formula, space group, case, functional, remark, result, experiment
V2Nb4C3, P-3m1, -, hybrid DFT (HSE06), -, calculated energy band gap 0.00 eV, -
LuVO4, Cmcm, -, HISS+SOC, -, calculated smallest direct gap 5.590 eV, "LuVO4 (I41/amd): optical gap 3.76 eV (at an unstated temperature, by optical absorption, on a single crystal)"
WIr3, Pm-3m, -, rev-vdW-DF2, -, ΔH_f -0.28 eV per atom, -
HfSeH2, R-3m, -3% biaxial strain in the (0001) plane, DD-r2SCANH, -, calculated smallest direct gap 1.682 eV, -
NaKTe, F-43m, -, DFT (PBEsol), -, K_0 17 GPa, -
HfIrCu, Cmcm, -, PET-OMat-S (machine-learned potential), -, atomic volume 16.3 Å³/atom, -
Sr2ZnCdO2S2, Cm, -, DFT (PBEsol), -, "minimum optical phonon frequency ω_min at the Γ point (imaginary modes negative) 54.88 1/cm; orientationally averaged electronic relative permittivity ε_r,∞ 4.804; static refractive index n(0) averaged over directions 2.192", -
Ti2InN, C2/m, -, DFT (LDA), -, calculated energy band gap 0.00 eV, "Ti2InN (Cr2AlC type, P63/mmc): band gap 0 eV (a metal, no gap)"
BeCdSe2, Pmc21, -, DFT (r2SCAN), -, mass per unit volume 5.178 g/cm³; mean distance to the closest neighbouring atom 2.347 Å; lattice parameter a 3.899 Å; lattice constant b 7.018 Å; unit-cell parameter c 6.549 Å; mean Be-site bond distance (CN = 4) 2.272 Å, -
HgMg5S3Se3, P3m1, -, DFT (LDA), -, calculated energy band gap 1.28 eV, -
RbPBr6, C2/m, "+3% biaxial strain in (001), no Poisson relaxation", hybrid DFT (HSE06), without LO-TO splitting, ω_max(Γ) 373 1/cm, -
CaInP, P3m1, -, DFT (LDA), -, calculated smallest direct gap 0.991 eV, -
GeC (germanium carbide), Ama2, -, DFT (r2SCAN), -, calculated energy band gap 0.00 eV, -
Ni2AuCu, Cmmm, -, WC, -, minimum optical phonon frequency ω_min at the Γ point (imaginary modes negative) 75.08 1/cm, -
HfZn3Ga3, R-3m, -, DFT (PBEsol), without LO-TO splitting, ω_max(Γ) 240 1/cm, -
Mg2PbSiSb4, I-4, -, DFT (PBEsol), -, atomic volume 32.8 Å³/atom, -
CaGe, Cmcm, -3% isotropic strain within the (001) plane, hybrid DFT (HSE06), -, calculated energy band gap 0.00 eV, -
TaV3CN, Imm2, -, AM05, -, DOS within ~0.2 eV of E_F 0.778 states/eV per atom, -
Hf2TiSnC4, P3m1, -, DFT (PBEsol), without LO-TO splitting, ω_max(Γ) 732 1/cm, -
MnO (manganese(II) oxide), R3m, -, DFT (PBEsol), -, mass per unit volume 4.858 g/cm³; mean distance to the closest neighbouring atom 1.927 Å; lattice parameter a 3.355 Å; unit-cell parameter c 7.464 Å; mean Mn-site bond distance (CN = 4) 1.994 Å, MnO (Fm-3m): density 5.4 g/cm³ (298 K)
LaNiAuGa, R3m, -, DFT (PBEsol), -, Debye temperature from elastic wave velocities 209.0 K, -
TcNiPdSe6, P312, -, hybrid DFT (HSE06), -, net magnetization 0.28 μB/atom, -
KNaTeCl6, P312, -, DFT (PBEsol), doubtful, CBM effective mass 1.70 m_0, -
MoIr, P4/mmm, -, DFT (PBEsol), without LO-TO splitting, ω_max(Γ) 171 1/cm, -
Pd2Ni2GeSi, P4mm, -, PET-OMat-S (machine-learned potential), without LO-TO splitting, ω_max(Γ) 401 1/cm, -
La3CuN, P4/mmm, -, PET-OMat-S (machine-learned potential), -, second-order elastic constant C44 25.51 GPa; Voigt-Reuss-Hill Poisson ratio ν_VRH 0.296; polycrystalline longitudinal sound velocity 3.698 km/s; shear sound speed (polycrystalline) 1.990 km/s; Debye temperature from elastic wave velocities 230.6 K, -
Zr2VZn, P4/mmm, -, DFT (PBEsol), doubtful, basal-plane ρ_e-ph at room temperature 59.02 micro-ohm cm; 300 K lattice-scattering resistivity along c 86.65 micro-ohm cm; electron-phonon mass enhancement parameter λ 1.164; electron mean free path λ (300 K) 1.468 nm, -
LuCuO2, R-3m, -, hybrid DFT (HSE06), -, lattice parameter a 3.453 Å; unit-cell parameter c 17.19 Å; mass per unit volume 7.596 g/cm³; mean distance to the closest neighbouring atom 1.933 Å, -
CoPd5, P-62m, "+2.25% biaxial strain in (10-10), no Poisson relaxation", DFT (PBEsol), without LO-TO splitting, ω_max(Γ) 203 1/cm, -
CaNi3ZnAl, P2/m, -, hybrid DFT (HSE06), -, atomic volume 15.0 Å³/atom, -
Be2Cd2SeTe3, Amm2, -, DFT (r2SCAN), -, ΔH_f -0.51 eV per atom, -
CoCuPt8, Cmmm, -, EAM (force field), without LO-TO splitting, ω_max(Γ) 226 1/cm, -